First-principles data

According to LDA, monoclinic CdScS2Cl in P2/m, No. 10 has a me* of 0.26 m_0.

At the PBEsol level, a two-dimensional (2D) nanosheet of ferrous chloride (in the unit cell of MgCl2) shows a net magnetization of 1.33 μ_B/atom.

According to PET-MAD-S 1.6 (machine-learned potential), monoclinic ordered Ta0.4Nb0.6N in Cm, No. 8 (-1% (001) biaxial strain) has a strain-induced change in total energy of 4.598 meV atom⁻¹ and an average in-plane normal stress (+ tensile, − compressive) of -6.734 GPa.

According to PBEsol, orthorhombic TaMoC2 in Pmm2, No. 25 has a N(E) within ~0.2 eV of EF of 0.616 states/eV per atom and a Fermi-surface average of vF of 3.702 10⁵ m/s.

According to revPBE+D3(BJ), Sr2BN2Br in R-3m (-1% biaxial strain in the (0001) plane) has a strain-induced change in total energy of 1.228 meV atom⁻¹ and an average in-plane normal stress (+ tensile, − compressive) of -0.946 GPa.

According to GW (G₀W₀@PBE), CuPt-ordered Ga0.5Al0.5As has a theoretical band-gap energy of 1.72 eV.

At the PET-OMAD-S (machine-learned potential) level, Cd5BeSe6 in P-3m1 (remark: without LO-TO splitting) shows a highest-frequency Γ mode without LO–TO splitting of 320 cm⁻¹.

According to PBE, monoclinic Ga2AlBAs4 in Pm, No. 6 (external pressure of 6 GPa) has a mean atomic volume of 19.7 Å³/atom.

At the LDA level, trigonal ScGe2SbTe5 in P3m1, No. 156 (remark: doubtful: it includes the strain energy of another functional's geometry) shows a formation energy per atom of -0.42 eV atom⁻¹.

At the LDA level, cubic CSiO4 in F-43m, No. 216 shows a theoretical band-gap energy of 6.75 eV.

According to LDA, orthorhombic Ga5InAsSb5 in Pmm2, No. 25 has a formation energy per atom of -0.15 eV atom⁻¹.

At the EAM (force field) level, orthorhombic NiAg3 in Pmm2, No. 25 (remark: without LO-TO splitting) shows a highest-frequency Γ mode without LO–TO splitting of 191 cm⁻¹.

At the PBE level, MnGeS2 in C2/m (-1.5% biaxial strain in the (001) plane) shows a longest center-to-vertex distance in the Ge coordination polyhedron of 2.704 Å and a (001) out-of-plane strain of 1.281 %.

At the PBE level, orthorhombic MgMnGa2As2 in Pnma, No. 62 shows a formation energy per atom of -0.12 eV atom⁻¹.

At the PBE+D3(BJ) level, WMo3S5Se3 in Cm shows a theoretical minimum direct band gap of 1.385 eV.

At the optB88-vdW level, a two-dimensional (2D) nanosheet of tin diselenide shows a min. optical phonon freq. at Γ (imag. as negative) of 102.1 cm⁻¹.

At the LDA level, Janus SnSSe in P3m1 shows a directional harmonic mean hole mass ⟨1/mh*⟩⁻¹ of 0.611 m_0, a G_Hill of 23.21 GPa, an E_Hill of 58.32 GPa, an elastic stiffness constant C11 of 126.2 GPa and an elastic stiffness constant C12 of 34.94 GPa.

At the PET-OMAD-S+D3(BJ) (machine-learned potential) level, trigonal In5GaTe2Se4 in P3m1, No. 156 shows a compression modulus of 33 GPa.

According to PBEsol, orthorhombic AuScZr2O6 in Pmm2, No. 25 has a mean atomic volume of 14.0 Å³/atom.

At the PBEsol level, cubic perovskite yttrium orthoaluminate (external pressure of 7.5 GPa) shows a directional harmonic mean hole mass ⟨1/mh*⟩⁻¹ of 0.721 m_0.

At the PET-OMat-S (machine-learned potential) level, TaSi3C4 in P3m1 shows a mean atomic volume of 11.4 Å³/atom.

At the PET-MAD-S 1.6 (machine-learned potential) level, monoclinic ordered Ta0.5Nb0.5N in C2, No. 5 (+1% (010) biaxial strain) shows a mean atomic volume of 11.6 Å³/atom.

According to PBEsol, tetragonal MnAlPb in P4/nmm, No. 129 has a mean atomic volume of 18.1 Å³/atom.

At the PBEsol level, rhombohedral ordered Mg0.25Zn0.75O in R3m, No. 160 (+3% strain along [1-100], no Poisson relaxation) shows a theoretical minimum direct band gap of 0.909 eV. In the lab, Mg0.25Zn0.75O (alloy, P63mc) shows a band gap of 3.83 eV (film, optical absorption).

At the optB88-vdW level, monoclinic Ru2CuAl6 in C2/m, No. 12 (external pressure of 5 GPa) shows a N(E) within ~0.2 eV of EF of 0.205 states/eV per atom.

According to LDA, Nb3MoRu5Co3 in Pmm2 has a mean atomic volume of 13.4 Å³/atom.

At the HSE06@PBE level, monoclinic HfSnO4 in P21/c, No. 14 (uniaxially strained by +2% along [001]) shows a theoretical minimum direct band gap of 4.302 eV.

According to PBEsol, tetragonal ordered W0.875Mo0.125 in P-4m2, No. 115 (uniaxially strained by +3% along [110]) has a N(E) within ~0.2 eV of EF of 0.352 states/eV per atom, a strain-induced change in total energy of 12.67 meV atom⁻¹ and a uniaxial stress (tension positive) of 8.532 GPa.

At the PW91 level, aluminum antimonide (+1% (001) biaxial strain) shows a directional harmonic mean hole mass ⟨1/mh*⟩⁻¹ of 0.164 m_0. In experiments on unstrained AlSb (F-43m), the hole mass is 0.4 m_e (mean value).

At the PBE+D3(BJ) level, monoclinic TaPtSe4 in P2/m, No. 10 (external pressure of 6 GPa) shows a N(E) within ~0.2 eV of EF of 0.587 states/eV per atom.

According to AM05, trigonal lanthanum yttrium oxide in P3m1, No. 156 has a mean atomic volume of 14.8 Å³/atom.

According to PBEsol, trigonal CdBeSeTe in P3m1, No. 156 has a formation energy per atom of -0.32 eV atom⁻¹.